{"compound": "GeSeS", "space_group": "I-42d", "system": "random alloy", "method": "r2SCAN+rVV10", "volume [Å³ per atom]": 25}
{"compound": "Ca2Co", "space_group": "C2/m", "method": "r2SCAN+rVV10", "volume [Å³ per atom]": 30}
{"compound": "Ru0.25Co0.75Si", "space_group": "No. 198", "system": "chemically disordered alloy", "method": "r2SCAN", "remark": "Its Co was calculated without spin, though such an ion may have a moment. In our three tests the state with spin was the lower, so these values may be a wrong state's", "volume [Å³ per atom]": 11}
{"compound": "MgCrO4", "space_group": "Cmcm", "method": "r2SCAN", "volume [Å³ per atom]": 12, "measured": "volume = 11.78 Å³/atom (diffraction)"}
{"compound": "Gd0.5Sc0.5AlO3", "space_group": "No. 62", "system": "chemically disordered alloy", "method": "r2SCAN", "volume [Å³ per atom]": 10}
{"compound": "orthorhombic FeVTe2", "space_group": "No. 53", "method": "r2SCAN+rVV10", "volume [Å³ per atom]": 24}
{"compound": "Ta0.5Cr0.5", "space_group": "No. 229", "system": "chemically disordered alloy", "method": "r2SCAN", "volume [Å³ per atom]": 16}
{"compound": "LaCu0.25Rh0.75Ge2", "space_group": "No. 63", "system": "chemically disordered alloy", "method": "r2SCAN", "volume [Å³ per atom]": 21}
{"compound": "monoclinic BaSF", "space_group": "No. 12", "method": "r2SCAN", "volume [Å³ per atom]": 23, "measured": "volume = 22.68 Å³/atom (293 K, diffraction)"}
{"compound": "Ba5SiO4Br6", "space_group": "C2/c", "method": "r2SCAN+rVV10", "volume [Å³ per atom]": 27}
{"compound": "Ni0.875Sn0.125O", "space_group": "No. 225", "system": "chemically disordered alloy", "method": "r2SCAN+U", "volume [Å³ per atom]": 10}
{"compound": "GaTeS (25% S)", "space_group": "No. 194", "system": "chemically disordered alloy", "method": "r2SCAN+rVV10", "volume [Å³ per atom]": 28}
{"compound": "GdAl0.375Ga0.625O3", "space_group": "No. 62", "system": "chemically disordered alloy", "method": "r2SCAN", "volume [Å³ per atom]": 11}
{"compound": "CuAl0.125Ga0.875Te2", "space_group": "No. 122", "system": "chemically disordered alloy", "method": "r2SCAN+rVV10", "volume [Å³ per atom]": 27}
{"compound": "BaZr0.762Ti0.238O3", "space_group": "No. 221", "system": "chemically disordered alloy", "method": "r2SCAN", "volume [Å³ per atom]": 14}
{"compound": "W(S0.889Se0.111)2", "space_group": "No. 194", "system": "chemically disordered alloy", "method": "r2SCAN+rVV10", "volume [Å³ per atom]": 18}
{"compound": "monoclinic Ti2Mo2C3", "space_group": "No. 12", "method": "r2SCAN", "volume [Å³ per atom]": 11}
{"compound": "trigonal La6ZnGe2S14", "space_group": "No. 143", "method": "r2SCAN", "volume [Å³ per atom]": 24}
{"compound": "Cd0.879Pb0.121Te", "space_group": "No. 216", "system": "chemically disordered alloy", "method": "r2SCAN+rVV10", "remark": "The cell didn't keep the structure that is given, since its atoms moved up to 1.0 Å from their sites and it was strained by 4%, so its values are those of a distorted form", "volume [Å³ per atom]": 35}
{"compound": "In0.65Sc0.35TaO4", "space_group": "No. 13", "system": "chemically disordered alloy", "method": "r2SCAN", "volume [Å³ per atom]": 12}
{"compound": "SrHf0.125Sn0.875O3", "space_group": "No. 140", "system": "chemically disordered alloy", "method": "r2SCAN", "remark": "The cell didn't keep the structure that is given, since the atoms of one kind of site moved 0.32 Å together, so its values are those of a distorted form", "volume [Å³ per atom]": 13}
{"compound": "rhombohedral CaFe2Ti2(PO4)6", "space_group": "No. 146", "method": "r2SCAN", "volume [Å³ per atom]": 12}
{"compound": "Zr1.25Sc3.75Si3", "space_group": "No. 193", "system": "chemically disordered alloy", "method": "r2SCAN", "volume [Å³ per atom]": 20}
{"compound": "CuIn0.5Sc0.5O2", "space_group": "No. 166", "system": "chemically disordered alloy", "method": "r2SCAN", "volume [Å³ per atom]": 13}
{"compound": "triclinic Ba2B10O17", "space_group": "No. 2", "method": "r2SCAN", "volume [Å³ per atom]": 11, "measured": "volume = 10.64 Å³/atom (296 K, diffraction)"}
{"compound": "monoclinic wolframite ScNbO4", "method": "r2SCAN", "volume [Å³ per atom]": 12}
{"compound": "florenskyite (TiFeP)", "method": "r2SCAN", "volume [Å³ per atom]": 13}
{"compound": "Ni0.25Mg0.75Ta2O6", "space_group": "No. 136", "system": "chemically disordered alloy", "method": "r2SCAN+U", "volume [Å³ per atom]": 11}
{"compound": "YN0.5S0.5", "space_group": "Fm-3m", "system": "random alloy", "method": "r2SCAN", "volume [Å³ per atom]": 18}
{"compound": "triclinic CaGe2O5", "method": "r2SCAN", "volume [Å³ per atom]": 11, "measured": "volume = 11.35 Å³/atom (diffraction)"}
{"compound": "ZnSn0.75Si0.25P2", "space_group": "No. 122", "system": "chemically disordered alloy", "method": "r2SCAN", "volume [Å³ per atom]": 22}
{"compound": "tetragonal MgHg2CdS4", "space_group": "No. 121", "method": "r2SCAN+rVV10", "volume [Å³ per atom]": 25}